Calculated properties

According to r²SCAN, B2CaO8Si2 [P-3] has a modulus of rigidity (G) of 69 GPa and a Young modulus of 175 GPa. Experiment gives B2CaO8Si2 (danburite, Pnma) a shear modulus of 64.2 GPa (single crystal, 298 K, isotropic aggregate value).

At the r2SCAN+rVV10 level, GaGePSi [Cc] shows an E_f of -0.19 eV/atom.

At the HSE06 level, Mn2N4WZn [I-42m] shows a calculated min. direct gap of 2.71 eV, a D_calc of 6.79 g cm⁻³ and a formation energy ΔE_cp relative to the most competing phases of -53 meV per atom.

According to r2SCAN+rVV10, Ge4STe3 [R-3m] (temperature: 300) has a lattice thermal conductivity along the c axis at 300 K (BTE, r2SCAN) of 0.86 W m-1 K-1.

At the r2SCAN+rVV10 level, BaRb2SnTe4 [P212121] shows a bulk modulus B of 18 GPa.

According to r2SCAN+rVV10, Hg2Zn3Se5 [C2] has a magnetic moment of 0.00 μB per atom.

According to r²SCAN, wurtzite-derived MoN4Zn3 has a modulus of rigidity (G) of 64 GPa and a Young modulus of 170 GPa.

At the HSE06 level, schafarzikite-type O4Sb2Zn shows a calculated min. direct gap of 3.56 eV.

At the r2SCAN+rVV10 level, Pb2SeTe [R-3m] shows a D_calc of 8.20 g cm⁻³, a formation energy ΔE_cp relative to the most competing phases of 8 meV per atom and a cohesion energy of 3.42 eV/atom.

At the r²SCAN level, the (10-17) surface of Mo3V2 [R-3m] shows a surface energy γ of 3.36 J m-2.

According to r2SCAN, at 300 K with vibrations, AlO3Sc [Pbcn] has a phonon-corrected volume V at 300 K from the r2SCAN meta-GGA of 12.22 A^3/atom. As measured, AlO3Sc (Pnma) has a volume of 9.30 Å³/atom (283 K, diffraction).

At the r2SCAN+rVV10 level, Be3Te4Zn [I-42m] shows a D_calc of 5.25 g cm⁻³, a formation energy ΔE_cp relative to the most competing phases of 9 meV per atom and a cohesion energy of 3.38 eV/atom.